| Crystal | Space group | Case | measured | Method | Result |
|---|---|---|---|---|---|
| NiFeOF3 | Amm2, orthorhombic | - | - | GGA-PBE | maximum atomic magnetic moment μ_max 3.45 μ_B; magnetic polarization J 0.00 T; energy advantage of parallel spin alignment over the best alternative arrangement -220 meV per magnetic atom |
| Ba2YbSbO6 | Fm-3m, cubic | - | - | the Hubbard-I limit (on PBEsol, with multiplets scaled to measurement) | charge transfer energy Δ_CT from the occupied bands to the 4f shell 3.8 eV; valency of the lanthanide ion within Hubbard-I 3 |
| TiNbN2 | R3m, rhombohedral | - | - | the RPA on formation and cohesion (on PBE's orbitals) | RPA formation energy -1.41 eV per atom; RPA cohesive energy 6.62 eV per atom |
| SnP2S6 | R3, rhombohedral | - | - | HSE06+D3 | heat of formation -0.36 eV per atom |
| cubic BaF2 | Fm-3m | - | shear modulus 25.1 GPa (frankdicksonite, 298 K), Young's modulus 65.6 GPa | GGA-PBE | shear elastic modulus 24 GPa; modulus of elasticity 63 GPa |
| VReB2 | I41md | - | - | GGA-PBE | net magnetization 0.00 Bohr magnetons per atom |
| ScFe | Pm-3m, cubic | - | - | GGA-PBE | atomic volume 15.5 Å³/atom |
| YbMnS2 | R-3m, rhombohedral | - | - | r²SCAN | atomic volume 19.5 Å³/atom |
| AuCd | P-3 | - | AuCd (Pm-3m): volume 18.30 Å³/atom (diffraction) | r²SCAN | atomic volume 18.8 Å³/atom |
| cesium magnesium tribromide | P6_3/mmc, hexagonal | - | - | r²SCAN+rVV10 | net magnetization 0.00 Bohr magnetons per atom |
| Fe3N2 | Pnma, orthorhombic | - | - | r²SCAN | density ρ 7.21 g/cm^3; energy above the lowest-energy combination of other phases 239 meV per atom; atomisation energy per atom 4.59 eV per atom; DOS at E_F 0.55 per eV per atom |
| RbEuHf2O6 | P-31m | U: 5, valence: 3 | - | r²SCAN+U, with Eu³⁺ and U = 5 eV | electronic band gap from Hubbard-corrected r2SCAN with 4f states included 2.84 eV |
| RbSnIBr2 | P4/mbm | - | - | HSE | calculated bandgap energy 0.85 eV |
| Cs2SiS3 | C2/m, monoclinic | - | - | r²SCANh | heat of formation -1.36 eV per atom |
| Rb2PtI4 | P4/mmm, tetragonal | - | - | r²SCAN+rVV10 | heat of formation -1.03 eV per atom |
| NaLi3Mg(CO3)3 | Pm, monoclinic | - | - | HSE | net magnetization 0.00 Bohr magnetons per atom |
| VReBr6 | P42/m | - | - | r²SCAN+U+rVV10 | maximum atomic magnetic moment μ_max 2.37 μ_B; magnetic polarization J 0.00 T; energy advantage of parallel spin alignment over the best alternative arrangement -193 meV per magnetic atom |
| C14 MgCo2 | - | - | - | r²SCAN | density ρ 5.96 g/cm^3; atomisation energy per atom 3.70 eV per atom; DOS at E_F 0.782 per eV per atom |
| Cs4IO(IO3)3 | P1, triclinic | - | - | HSE | calculated bandgap energy 3.24 eV |
| FrLu2BiSe6 | Cm, monoclinic | - | - | HSE06+D3 | calculated bandgap energy 1.93 eV |
| LuTaO4 | P21 | - | LuTaO4 (phase not stated): density 9.75 g/cm³ | r²SCAN | density ρ 10.04 g/cm^3; atomisation energy per atom 7.41 eV per atom |
| sodium azide | C2/m, monoclinic | - | - | r²SCAN | atomic volume 14.0 Å³/atom |
| LiBaMnO3 | Immm, orthorhombic | - | - | r²SCAN+U | heat of formation -2.16 eV per atom |
| Ba3BeSe4 | I-43m, cubic | - | - | HSE | calculated bandgap energy 2.81 eV |